Calculated properties

* tetragonal Ni2B (I4/mcm), zinc incorporated on the nickel sublattice (Zn_Ni), 1 out of 16: vdW-DF2 D(E) averaged from about 0.4 eV below to about 0.4 eV above E_F 0.529 states/eV per atom
* orthorhombic Ga2AlP3 (Imm2): DFT-r2SCAN mean atomic volume 20.4 Å³/atom
* antifluorite Na2S: revPBE mean atomic volume 24.5 Å³/atom [observed: volume 23.39 Å³/atom (diffraction)]
* (11-20)-oriented trigonal Sn3Ge2Si surface (P3m1), 4.3-Å-thick slab passivated with hydrogen: DFT-PBE EA 3.49 eV
* melonite (NiTe2), (10-10) face, 13.3 Å slab: DFT-PBE E_surf 0.42 J m⁻²
* HfO2 (P42/nmc), (100) surface, 8.8 Å film: PBE+rVV10L EA 1.86 eV [observed: HfO2 (phase not stated): electron affinity 2.5 eV]
* hexagonal La2O2S (P-3m1): PBE+D3 computed direct band gap 3.450 eV
* (110)-oriented cubic W surface (Im-3m), 11.3 Å slab: DFT (LDA) work function 5.03 eV [observed: work function 5.25 eV (bcc, (110) face, thermionic emission)]
* AuAg9In2 (Cmmm): DFT-PBE computed band gap 0.00 eV
* monoclinic RuCoIrNiSi8 (P2/m): PET-OMat-S (machine-learned potential) ΔH_f -0.40 eV/atom
* C15 HfV2 (Fd-3m), neutral Hf vacancy, 24-atom cell, V-rich: MACE-MPA-0 (machine-learned potential) formation enthalpy 3.54 eV
* tetragonal InPS4 (I-4), cadmium incorporated on the indium sublattice (Cd_In), 1 out of 5: PBE+D3(BJ) (remark: doubtful) total spin magnetic moment of the cell 0.000 μ_B, max. atomic spin moment m_s 0.000 μ_B